{"compound": "TiWPtAl3", "space_group": "Amm2", "system": "-3% uniaxial strain along [010], other dimensions held", "method": "PET-MAD-S 1.6 (machine-learned potential)", "remark": "without LO-TO splitting", "maximum zone-center phonon frequency (no LO-TO splitting) [cm-1]": 399}
{"compound": "ordered ZnS0.5Se0.25Te0.25", "space_group": "Cm, no. 8", "method": "r2SCAN", "remark": "without LO-TO splitting", "maximum zone-center phonon frequency (no LO-TO splitting) [cm-1]": 294}
{"compound": "In3GaP2Sb2", "space_group": "Cm", "system": "at 2 GPa", "method": "PBEsol", "remark": "without LO-TO splitting", "maximum zone-center phonon frequency (no LO-TO splitting) [cm-1]": 330}
{"compound": "CuGaSe2", "space_group": "P-4m2, no. 115", "method": "r2SCAN", "remark": "without LO-TO splitting", "maximum zone-center phonon frequency (no LO-TO splitting) [cm-1]": 261, "experimental value": "CuGaSe2 (I-42d): highest zone-centre phonon 257 cm⁻¹ (polarised infrared reflectivity)"}
{"compound": "ZnAl2Se4", "space_group": "I-42m, no. 121", "system": "ε_biax = -2% in the (110) plane", "method": "HISS", "remark": "without LO-TO splitting", "maximum zone-center phonon frequency (no LO-TO splitting) [cm-1]": 428}
{"compound": "ordered Mg0.6Zn0.4Se", "space_group": "I-4m2, no. 119", "method": "PBEsol+D3", "remark": "without LO-TO splitting", "maximum zone-center phonon frequency (no LO-TO splitting) [cm-1]": 351}
{"compound": "ordered SbGaS2.5Se0.5", "space_group": "C2, no. 5", "method": "HSE06", "remark": "without LO-TO splitting", "maximum zone-center phonon frequency (no LO-TO splitting) [cm-1]": 390}
{"compound": "ordered In0.8Ga0.2As", "space_group": "I-4, no. 82", "system": "at the lattice parameters of In4GaP5", "method": "PBEsol", "remark": "without LO-TO splitting", "maximum zone-center phonon frequency (no LO-TO splitting) [cm-1]": 287, "experimental value": "unstrained In0.8Ga0.2As (alloy, F-43m): highest zone-centre phonon 250 cm⁻¹ (far-infrared reflectivity)"}